First-principles data

crystal, symmetry, system, measured, method, remark, result
Zn2Zr4NiPdIn2, Amm2, -, -, DFT (PBE), -, computed electronic band gap 0.00 eV
LiPd2Sn, Fm-3m, "Zn(Li) center, site fraction 1/8", -, DFT (r2SCAN), -, a-axis lattice constant 6.303 Å; avg. dopant–NN distance (8 neighbors) 2.675 Å; lattice volume change on a per-atom basis 0.444 %
WCr2P3, P-6m2, "(11-20) surface, 7.8 Å film", -, DFT (r2SCAN), doubtful, WF 4.67 eV
diamond (C), -, "(110) face, H-terminated 11.4 Å slab", -, r2SCAN+rVV10, -, EA 0.69 eV
ZrCl3, P6_3/mcm, -, -, DFT-LDA, doubtful, density of electronic states g(E) within roughly 0.4 eV on either side of the Fermi level 0.292 states/eV per atom
KYS2 (11-20), R-3m, 6.1 Å thick layer, "KYS2 (R-3m): band gap = 4.01 eV (doped, band edge in photoluminescence excitation)", hybrid DFT (HSE06), -, computed electronic band gap 2.82 eV
SnGe7Si2, R3m, "Ga substituting for Si (next to 4 Ge), 25% Ga", -, DFT (PBEsol), -, a-axis lattice constant 4.025 Å; c lattice constant 50.08 Å; avg. dopant–NN distance (4 neighbors) 2.459 Å; lattice volume change on a per-atom basis 0.550 %
ScAlO3, R3c, -, -, DFT (PBEsol), -, static k value 15.4
Ga5AlN6, P3m1, -, -, DFT (PBEsol), -, computed largest spacing between adjacent energy levels near the Fermi level 2.247 eV; computed energy of the lowest unoccupied state relative to the highest occupied state 2.247 eV
ordered In0.5Ga0.5P0.5Sb0.5, P3m1, "As(P) center (next to 1 Ga and 3 In), site fraction 1/8", -, DFT (PBEsol), -, a-axis lattice constant 4.230 Å; c lattice constant 14.02 Å; avg. dopant–NN distance (4 neighbors) 2.583 Å; lattice volume change on a per-atom basis 0.746 %
Al4Ga2Te3Se3, -, "Pb(Ga) center (next to 1 Al and 3 Se) in a sheet, 25% Pb doping", -, hybrid DFT (HSE06), doubtful, E_vac − E_VBM 4.88 eV
TiMoC, P3m1, "B substituting for C, 1 in 9", -, DFT (PBE), -, a-axis lattice constant 3.020 Å; c lattice constant 4.830 Å; avg. dopant–NN distance (6 neighbors) 2.166 Å; lattice volume change on a per-atom basis 0.505 %